rev-vdW-DF2 gives PdS2O5 (C2/c) (+2.4% biaxial strain in the (010) plane, other dimensions held) a mean nearest-neighbour (NN) spacing of 1.605 Å, a shortest S–X distance (X in the first shell) of 1.517 Å and a longest S bond length in the first coordination shell of 1.702 Å.
DFT (LDA) gives orthorhombic iron distannide (Fddd) a total magnetic moment per atom of 0.67 μ_B/atom.
optB88-vdW predicts that orthorhombic ordered Cd0.4Mg0.6S0.6Se0.4 (Imm2) (-1.6% (010) biaxial strain) has an electron effective mass of 0.19 m_e.
DFT-PBEsol gives rhombohedral Sc4RhNi2Ga (R-3m) a formation energy from the elements of -0.65 eV/atom.
PET-OMat-S (machine-learned potential) predicts that monoclinic Rh2Co2PtAl5 (C2/m) (remark: without LO-TO splitting) has a highest optical phonon frequency at Γ of 349 cm⁻¹.
TM gives orthorhombic ScSiNO2 (Imma) an electron effective mass of 0.84 m_e.
DFT-PBEsol predicts that SrAlGeH (P3m1) (-1% biaxial strain in the (10-10) plane) (remark: without LO-TO splitting) has a highest optical phonon frequency at Γ of 1210 cm⁻¹. When unstrained SrAlGeH (P3m1) is measured, the highest zone-centre phonon is 1250 cm⁻¹ (powder, infrared and inelastic neutron scattering).
DFT-PBEsol gives MgCdHg2Se4 (P-1) (-2.4% biaxial strain in the (010) plane) a direction-averaged hole mass m_h (harmonic mean) of 0.501 m_e, a strain-induced change in total energy of 4.729 meV atom⁻¹ and an average in-plane stress (tensile positive) of -1.235 GPa.
DFT (LDA) predicts that tetragonal K2HfBr5I (I4mm) has a direction-averaged hole mass m_h (harmonic mean) of 0.841 m_e.
DFT-r2SCAN gives rhombohedral Hf2Mo2TiO10 (R3m) (remark: doubtful: two programs disagree under PBEsol) a largest local spin magnetic moment μ_spin of 1.790 Bohr magnetons.
DFT-r2SCAN gives tetragonal lanthanum antimonide (P4/mmm) a formation energy from the elements of -1.22 eV/atom. Experimentally, LaSb (Fm-3m) has a formation enthalpy of -261.1 kJ/mol, or -1.353 eV/atom (300 K, direct-reaction isoperibol calorimetry).
DFT-r2SCAN gives PbMgSSe (R3m) (R3m order with 25% unlike pairs) a formation energy from the elements of -1.06 eV/atom.
BEEF-vdW gives tetragonal PtAgRu6 (P4/mmm) a formation energy from the elements of 0.34 eV/atom.
r²SCAN+SOC gives tetragonal Ni9AuSn2 (P4/mmm) an electronic density of states near the Fermi level (within about 0.4 eV) of 0.936 states/eV per atom, a largest local spin magnetic moment μ_spin of 0.637 Bohr magnetons and a largest absolute orbital contribution to an atom's magnetic moment of 0.036 Bohr magnetons.
DFT-r2SCAN predicts that orthorhombic zinc silicon phosphide (Pna2_1) (+1.5% [100] uniaxial strain) has a threshold energy for strong absorption (10 per micrometer) of 2.927 eV, a R(589 nm) of 30.94 %, an index of refraction at 589 nm of 3.507, an extinction coefficient k at 589 nm of 0.003, an index of refraction at 193 nm of 1.710 and an extinction coefficient k at 193 nm of 2.723. Measurements on unstrained ZnSiP2 (I-42d) find a refractive index of 3.06 (at 900 nm, in the basal plane, 300 K).
DFT-HSE06 gives rhombohedral SrTiSb2 (R-3m) an electronic density of states near the Fermi level (within about 0.2 eV) of 0.185 states/eV per atom and a ⟨v_F⟩ of 5.684 10⁵ m/s.
DFT-HSE06 predicts that orthorhombic MgAgZn2Se4 (Ama2) (remark: doubtful: it includes the strain energy of another functional's geometry) has a ΔE relative to the I-42m configuration of -17.14 meV atom⁻¹.
DFT (LDA) gives tetragonal HfMnIr2Co2Ga2 (P-4m2) (remark: doubtful: the result may have an error that comes from the set-up or the analysis) a magnetocrystalline anisotropy energy (positive for an easy axis) of 0.003 meV atom⁻¹ and a magnetocrystalline anisotropy energy per unit volume (positive values favor an easy axis) of 0.040 MJ/m³.
DFT-PBEsol gives hexagonal Bi2Si3O9 (P6_3/m) (-0.75% (10-10) biaxial strain) an average volume per atom of 13.6 Å³ per atom.
PBEsol+DMFT predicts that ZrCo2Ga Heusler alloy (+1% (001) biaxial strain) has a largest long-lived d-shell local moment in the paramagnetic state of 0.407 Bohr magnetons, an instantaneous d-shell moment (maximum over sites) of 1.445 Bohr magnetons and a mass enhancement m*/m of 1.785.
DFT-HSE06 gives trigonal Mg4Cd2STe5 (P3m1) a formation energy from the elements of -0.81 eV/atom.
PET-OMat-S (machine-learned potential) gives rhombohedral MnCr2GeS6 (R3) (25% unlike-species pairs, R3 ordering) a total energy minus that of the R3 configuration in which 100% of pairs are unlike of -2.470 meV atom⁻¹.
DD-RSH-CAM predicts that beta-lead(II) oxide has a calculated electronic band gap of 3.26 eV. When it is measured, the band gap is 2.8 eV (massicot (β), approximate value).
DFT-r2SCAN predicts that monoclinic YScSe2O6F2 (Pm) has a calculated electronic band gap of 4.12 eV.